Calculated properties

Compound; Space group; Case; Method; Remark; Result; measured
rhombohedral Th₂CTe; No. 166; -; r2SCAN; -; "bandwidth of hyperbolic dispersion 0.00 eV; C* (CIE L*C*h) 8; CIE L* 62; CIELAB red–green component 6; b* value -5; flat-surface absorptance averaged over the solar spectrum 53 %"; -
Ba3Zn2As2O2; R-3m; -; derived from G0W0 from r2SCAN (with r2SCAN's spin-orbit coupling added); -; theoretical abs(E_g(G0W0+SOC) − 1.7 eV) 0.65 eV; -
Pd3PbBiS2; R-3m; -; r2SCAN; -; formation energy from the elements -0.42 eV per atom; -
hexagonal Zr₆OsBi₂; No. 189; at: A; r2SCAN, harmonic; -; "r2SCAN-calculated lowest optical vibrational frequency at Γ (minus sign for imaginary modes) 69 1/cm; r2SCAN frequency of the highest-lying Γ phonon before the LO-TO correction 221 1/cm; min. cell-doubling phonon freq. (r2SCAN, imaginary as negative) -30 1/cm; phonon ω_min (r2SCAN, negative if imaginary, else 0) -30 1/cm; highest lattice vibrational frequency from the r2SCAN meta-GGA 221 1/cm; lowest phonon at A (negative if imaginary) by r2SCAN -30 cm⁻¹"; -
MgPdSe; F-43m; -; r2SCAN; -; formation energy from the elements -0.72 eV per atom; -
monoclinic OsPS; No. 14; -; r2SCAN; without LO-TO splitting; top zone-centre optical mode 513 1/cm; -
trigonal SrAl₂Ge₂; No. 164; -; r2SCAN; -; "D_calc 4.12 g/cm³; energy above the convex hull of competing phases -121 meV/atom; cohesive energy (E_coh) 3.84 eV per atom; density of states at the Fermi energy 0.05 per eV per atom"; -
orthorhombic Sr₂Ru₂Ge; No. 71; -; r2SCAN; -; formation energy from the elements -0.11 eV per atom; -
rhombohedral TaVC₂; No. 166; -; PBEsol; -; mean atomic volume 9.9 Å³ per atom; -
orthorhombic PdGeS; No. 29; -; HSE06; -; theoretical minimum direct band gap 0.92 eV; -
tetragonal TaGe₂; No. 140; -; r2SCAN+rVV10; -; mean atomic volume 17.8 Å³ per atom; TaGe2 (P6222): volume 15.79 Å³/atom (diffraction)
monoclinic K₂TeO₄; No. 15; temperature: 300; Boltzmann equation in PET-MAD, on a structure that the potential relaxed and DFT didn't; -; "MLIP-BTE fraction of phonon thermal conductivity arising from intermode tunneling at 300 K 10 %; four-phonon scattering fraction for heat-carrying phonons at 300 K (BTE, MLIP) 8 %; thermal-conductivity-weighted median phonon mean free path at 300 K from the BTE with a machine-learning interatomic potential 16.0 nm"; -
Pd3HgPbS2; R-3m; -; r2SCAN; -; magnetic moment 0.00 μB per atom; -
monoclinic Li₃CoF₅; No. 14; -; r2SCAN+U; the magnetic order is undecided; "max. atomic moment 2.62 μ_B; spontaneous magnetization 0.00 T; magnetic energy difference ΔE = E_other − E_FM (lowest-energy other order) -1 meV per magnetic atom"; -
TlZnMoO4(OH); C2/m; -; r2SCAN+rVV10; -; theoretical minimum direct band gap 2.99 eV; -
tetragonal CsPd₅TlTe₂; No. 123; -; r2SCAN+rVV10; -; formation energy from the elements -0.53 eV per atom; -
cubic Bi₁₂SnO₂₀; No. 197; -; an optimally tuned hybrid (PBE-based, with a spin-orbit correction); -; theoretical smallest vertical gap minus fundamental gap at the optimally tuned hybrid level 0.22 eV; -
rhombohedral TeI; No. 166; -; r2SCAN with spin-orbit coupling; -; E_inv (r2SCAN, negative for inverted bands) -0.30 eV; -
CrO3; Cmcm; -; r2SCAN+rVV10; -; magnetic moment 0.00 μB per atom; -
rhombohedral RbNbB₆O₁₂; No. 167; gap: HSE06, wavelength: 196, thickness: 500; an independent-particle absorption spectrum (r2SCAN+rVV10, shifted to HSE06's gap); -; "theoretical offset of the absorption edge above E_g 0.01 eV; real part of the complex refractive index at 196 nm 2.64; birefringence (λ = 196 nm) 0.325"; -
CaPbBr4; Fdd2; -; optB86b-vdW; -; formation energy from the elements -1.49 eV per atom; -
rhombohedral KBi₂SbO₆; No. 146; -; r2SCAN, for one domain at 0 K; -; abs(d_33) 32.7 pC/N; -
YBiCu2S4; P3m1; -; PBEsol; without LO-TO splitting; top zone-centre optical mode 342 1/cm; -
orthorhombic HI; No. 36; -; r2SCAN+D4; -; magnetic moment 0.00 μB per atom; -
Ti3Se4; P63/m; -; r2SCAN; -; magnetic moment 0.01 μB per atom; -
monoclinic Tm₂Cd₅Zn₂; No. 12; -; PBEsol, quasi-harmonic to first order; -; "mean linear thermal expansivity at 300 K calculated with the PBEsol functional 19.1 ×10⁻⁶ K⁻¹; average Grüneisen parameter at 300 K (PBEsol) 2.02; thermal pressure coefficient αK_T at 300 K (PBEsol) 4.10 MPa/K"; -
rhombohedral InTiS₂; No. 166; -; r2SCAN; -; resistivity ρ at 300 K 58.0 uOhm cm; -
hexagonal ScRh₄Al₆; No. 187; -; r2SCAN; -; "D_calc 5.99 g/cm³; cohesive energy (E_coh) 5.12 eV per atom; density of states at the Fermi energy 0.384 per eV per atom"; -
trigonal Nb₃TeI₇; No. 156; -; r2SCAN+rVV10; -; electron band mass 1.24 mₑ; -
cubic NaTl₂ScF₆; No. 225; -; r2SCAN; -; optical dielectric constant 2.92; -
rhombohedral Bi₄Po₃; No. 166; -; optB86b-vdW; -; "D_calc 9.63 g/cm³; energy above the convex hull of competing phases -23 meV/atom; density of states at the Fermi energy 0.05 per eV per atom"; -
tetragonal Ca₂PdH₄; No. 139; -; r2SCAN; -; magnetic moment 0.00 μB per atom; -